Crystal  Symmetry  Case  Method  Remark  Result  experiment
NOY4  No. 22  -  LDA  -  density of states within about 0.4 eV of the Fermi energy 0.779 states/eV per atom  -
In2S2Se3  No. 8  -  r2SCAN+D4  doubtful: it includes the strain energy of another functional's geometry  ΔH_mix relative to In2Se5 (C2/m) and In2S5 (C2/m) 28.30 meV atom⁻¹  -
tantalum vanadium nitride (Ta5VN10)  No. 38  -  PBEsol  -  V/N 12 Å3/atom  -
N2O3Zr8  No. 12  (110) face, slab thickness = 16.4 Å  HSE06  -  work function 3.1 eV  -
Pd-Ni compound Pd3Ni5  No. 65  -  MACE-MPA-0 (machine-learned potential)  -  bulk modulus B 184 GPa  -
TaNbCrRu  P4mm  -  r2SCAN  -  formation energy per atom -0.2 eV per atom  -
V-Sn compound VSn2  No. 140  -  SevenNet-0 (machine-learned potential)  -  V/N 21 Å3/atom  VSn2 (Fddd): volume = 20.24 Å³/atom (diffraction)
palladium selenide (Pd2Se3)  No. 167  Pd_Se^{0} defect, 30-atom host supercell  PBEsol  -  density of states within about 0.4 eV of the Fermi energy 0.539 states/eV per atom  -
B2NP  No. 115  B_P^{0} defect, 64-atom cell, chemical potentials of the pure elements  PBEsol  -  formation energy 1.0 eV  -
CuFeSb  R-3m  Pd substituting for Cu (6-fold site), 1 in 8  HSE06  doubtful: it includes the strain energy of another functional's geometry  substitution energy -0.8 eV  -
SrCuMnTe3  P21/m  (010) surface, 6.2 Å film  r2SCAN+rVV10  -  magnetic moment 0.7 Bohr magnetons per atom  -
indium gallium aluminum nitride (In2GaAl5N8)  No. 8  Vac_N^{0} defect (site 6 of 8), 32-atom cell, chemical potentials of the pure elements  PBEsol  -  formation energy 4.9 eV  -
manganese iron arsenide (MnFeAs)  No. 189  -  r2SCAN  -  density of states within about 0.4 eV of the Fermi energy 0.410 states/eV per atom; spin polarization near EF 14.35 %; maximum atom-resolved spin moment 3.502 Bohr magnetons  MnFeAs (P4/nmm): ordered moment = 3.6 μB (for Mn, neutron diffraction)
AsBi2PSc4  No. 10  Vac_Sc^{0} defect (next to 1 As, 3 Bi and 2 P), 32-atom cell, chemical potentials of the pure elements  mBEEF  doubtful: it includes the strain energy of another functional's geometry  formation energy 3.4 eV  -
ordered Zr0.2Ti0.8Fe  No. 123  (110) face, slab thickness = 8.4 Å  HSE06  doubtful: it includes the strain energy of another functional's geometry  specific surface energy 3.1 J/m^2  -
platinum tin selenide (PtSnSe)  -  thin film exposing the (100) face, roughly 9 Å in thickness, outermost Sn sites occupied by Si  HSE06  -  ionisation energy 5.1 eV  -
Sc-Mn-Ga compound ScMn2Ga4  No. 139  (101) face, slab thickness = 11.9 Å  r2SCAN  -  specific surface energy 1.1 J/m^2  -
Mg-Tl compound Mg2Tl  No. 189  (10-10) face, slab thickness = 14.1 Å  rVV10+SOC  doubtful  density of states within about 0.2 eV of the Fermi energy 0.404 states/eV per atom  -
YSc2Te4  C2/m  -  r2SCAN  -  lattice parameter a 15.84 Å; lattice constant b 4.205 Å; unit-cell edge length c 7.280 Å; volumetric mass density 5.281 g/cm³; mean nearest-neighbor separation 2.953 Å; lattice parameter β (conventional cell) 116.7 degrees  -
hafnium titanium oxide (Hf2TiO6)  No. 136  (001) face, slab thickness = 18.7 Å  HLE17  -  electron affinity (EA) 3.5 eV  -
Ca3Cu2Mn2Sb4  P-3m1  neutral Sb vacancy (3-fold site), 33-atom cell  PBEsol  -  mean radial shift ⟨Δr⟩ of the defect's first neighbours (negative if inward) -0.104 Å; maximum change in position of a host atom 0.104 Å  -
BaCaOSb2Sr2  No. 107  -  MACE-MPA-0 (machine-learned potential)  -  V/N 31 Å3/atom  -
Pb2ZnReO6  I4/m  -  SevenNet-l3i5 (machine-learned potential)  -  formation energy per atom -1.3 eV per atom  -
Ti2Br3ClI2  Pm  -  N12  doubtful: the cells may differ in a second way, such as a distortion that only some of them made, so their differences needn't come from the stated change  calculated bandgap 0.0 eV  -